First-principles data

1. Sn3TiS8 (space group R-3m): DFT-HSE06 theoretical min. direct gap 1.370 eV
2. cubic AlLaO3 (space group Pm-3m), uniaxial [110] strain of -3%: GW (G₀W₀@PBE) theoretical min. direct gap 4.609 eV [measured: unstrained AlLaO3 (R-3c): band gap = 5.6 eV (single crystal, optical measurement)]
3. Li3AlH6 (space group R-3), +2% uniaxial strain along [0001]: HSE06@PBE theoretical min. direct gap 4.863 eV
4. GeSi5 (space group Pmma): DFT-PBEsol theoretical min. direct gap 0.569 eV
5. Zn2CdS3 (space group P3m1), +3% uniaxial deformation along [11-20], cell otherwise fixed: HSE06@PBE theoretical min. direct gap 2.273 eV
6. SnGeBi2Te5 (space group R3m), -0.5% biaxial strain in the (0001) plane: DFT-HSE06 (remark: doubtful: the gap is so narrow that the bands may be crossed or inverted) theoretical min. direct gap 0.184 eV
7. wurtzite ZnTe (space group P63mc): DFT (LDA) theoretical min. direct gap 1.409 eV [measured: ZnTe (P63mc): band gap = 2.3 eV (nanostructure, micro-photoluminescence of single nanowires at room temperature)]
8. TiSi2O6 (space group C222): DFT-r2SCAN theoretical min. direct gap 4.795 eV